| formula | space group | system | method | remark | result | expt. |
|---|---|---|---|---|---|---|
| CdZn4S3Te2 | Imm2 | (010) surface, 8.1 Å film | HISS+SOC | - | calculated direct band gap 2.117 eV | - |
| rhombohedral BeCd4SSe4 | R3m, No. 160 | - | N12-SX | - | calculated direct band gap 1.832 eV | - |
| tetragonal MgC2 | P4_2/mnm, No. 136 | (100)-oriented surface, 11.8 Å film | DFT-r2SCAN | - | calculated direct band gap 2.959 eV | - |
| tetragonal Hf2TiO6 | P4_2/mnm, No. 136 | (001)-oriented surface, 4.7 Å film | DFT-HSE06 | - | calculated direct band gap 3.394 eV | - |
| CsCNSe | Pnma | (010) surface, 15.9 Å film | EV93 | - | calculated direct band gap 3.524 eV | - |
| half-Heusler ZrPdGe | F-43m, No. 216 | (110)-oriented surface, 10.8 Å film | DFT-HSE06 | - | calculated direct band gap 0.465 eV | - |
| rhombohedral HfTeHI | R3m, No. 160 | - | r2SCAN+D3(BJ) | - | calculated direct band gap 2.253 eV | - |
| Cu2HgSiS3Se | Cm | - | DFT-HSE06 | - | calculated direct band gap 1.460 eV; orientationally averaged effective hole mass (harmonic average) 0.425 m_e | - |
| orthorhombic HgZn4Te5 | Imm2, No. 44 | (100)-oriented surface, 4.3 Å film | DFT (LDA) | - | calculated direct band gap 2.368 eV | - |
| monoclinic Ba3Zn2P4 | C2/m, No. 12 | (010)-oriented surface, 6.5 Å film | HSE03 | doubtful: the gap is so narrow that the bands may be crossed or inverted | calculated direct band gap 0.088 eV | - |
| monoclinic Ca3Zn2As4 | C2/m, No. 12 | (010)-oriented surface, 4.1 Å film | DFT-HSE06 | - | calculated direct band gap 1.249 eV | - |
| cubic PbS2 | Pa-3, No. 205 | - | DFT-HSE06 | - | calculated direct band gap 1.892 eV | - |
| orthorhombic In5PAs4 | Imm2, No. 44 | (100)-oriented surface, 4.3 Å film | MS0 | - | calculated direct band gap 1.788 eV | - |
| monoclinic Bi2Sb4SeTe8 | Cm, No. 8 | free-standing 2D crystal, 2 layers | rev-vdW-DF2 | - | calculated direct band gap 0.450 eV | - |
| orthorhombic NbO2I | Pnma, No. 62 | free-standing 2D crystal, 2 layers | HSE06+D3(BJ) | - | calculated direct band gap 1.932 eV | - |
| Cs5CuBi2 | R-3m | (11-20) surface, 6.4 Å film | DFT-PBEsol | - | calculated direct band gap 0.242 eV | - |
| orthorhombic Te | P2_12_12_1, No. 19 | (010)-oriented surface, 12.7 Å film | DFT-PBEsol | - | calculated direct band gap 0.577 eV | bulk Te (P3121): band gap 0.33 eV |
| GeI2 | P-3m1 | sheet, 4 layers | DFT-HSE06 | - | calculated direct band gap 2.709 eV | - |
| monoclinic SrGaTaO5 | C2/c, No. 15 | - | N12-SX | - | calculated direct band gap 5.534 eV | - |
| PdSe6I2 | P-1 | - | HSE03 | - | calculated direct band gap 1.432 eV | - |
| monoclinic SrCuInS3 | P2_1/m, No. 11 | (010)-oriented surface, 7.8 Å film | DFT-r2SCAN | - | calculated direct band gap 1.831 eV | - |
| cubic NH4At | P-43m, No. 215 | (110)-oriented surface, 9.2 Å film | DFT (LDA) | doubtful | calculated direct band gap 4.713 eV | - |
| monoclinic TiMo2S5Se | Cm, No. 8 | free-standing 2D crystal, 2 layers | HSE06+D3(BJ) | - | calculated direct band gap 0.551 eV | - |
| InTiF5 | Imm2 | (010) surface, 8.9 Å film | HSE12 | - | calculated direct band gap 3.656 eV | - |
| rhombohedral GaTe | R-3m, No. 166 | - | HISS | - | calculated direct band gap 1.582 eV | GaTe (P63/mmc): smallest direct gap 1.45 eV (film, optical transmission) |
| monoclinic Ba2Si3O8 | P2_1/c, No. 14 | (001)-oriented surface, 13.9 Å film | DFT-PBEsol | - | calculated direct band gap 1.476 eV | - |
| cubic NaCaCoH6 | F-43m, No. 216 | (110)-oriented surface, 4.9 Å film | DFT-HSE06 | - | calculated direct band gap 4.853 eV | - |
| trigonal RbKNaSb | P-3m1, No. 164 | (10-10)-oriented surface, 4.9 Å film | HISS | - | calculated direct band gap 0.794 eV | - |
| SC16 GaAs | Pa-3, No. 205 | (001)-oriented surface, 3.5 Å film | DFT-r2SCAN | - | calculated direct band gap 2.164 eV | bulk GaAs (F-43m): band gap 1.42 eV (298 K, direct) |
| InGa3N2As2 | Cm | (010) surface, 3.6 Å film | HSE03 | - | calculated direct band gap 2.477 eV | - |
| SrIn2SnO6 | - | film, in (11-20) orientation,, about 11 Å thick (on the ordered crystal's own axes) | DFT-HSE06 | - | calculated direct band gap 3.273 eV | - |
| NbAsO5 | P4/n | (100) surface, 16.5 Å film | DFT-HSE06 | - | calculated direct band gap 4.221 eV | - |